Volume, by material and method

Na3AuIn2 (Fd-3m). In the lab it is 25.82 Å³/atom (293 K, diffraction). Calculations give 25.7 Å³/atom with r2SCAN.

TbAs (Fm-3m). In the lab it is 24.73 Å³/atom (diffraction) and 24.69 Å³/atom (diffraction). Calculations give 25.11 Å³/atom with SevenNet-0 (machine-learned potential), 23.88 Å³/atom with PBEsol and 24.98 Å³/atom with PBE.

C3H5ClN4O4 (P21/c). In the lab it is 10.99 Å³/atom (150 K, diffraction). Calculations give 10.36 Å³/atom with r²SCAN+rVV10.

PrMg3 (Fm-3m). In the lab it is 25.48 Å³/atom (diffraction). Calculations give 25.41 Å³/atom with MACE-MPA-0 (machine-learned potential), 24.75 Å³/atom with PBEsol and 25.57 Å³/atom with r2SCAN.

davanite (K2TiSi6O15). Measurements give 13.22 Å³/atom (diffraction). Calculations give 13.29 Å³/atom with r2SCAN.

Nd2Mo4O15 (P-1). In the lab it is 15.33 Å³/atom (293 K, diffraction). Calculations give 15.44 Å³/atom with r2SCAN and 15.61 Å³/atom with HSE06.

Rb2WCl6 (Fm-3m). Experiment gives 27.42 Å³/atom (293 K, diffraction). Calculations give 26.49 Å³/atom with PBEsol, 29.48 Å³/atom with PBE and 27.38 Å³/atom with r2SCAN.

Cs6Ho21Te34Cl (C2/m). In the lab it is 36.34 Å³/atom (293 K, diffraction). Calculations give 36.17 Å³/atom with r²SCAN+rVV10.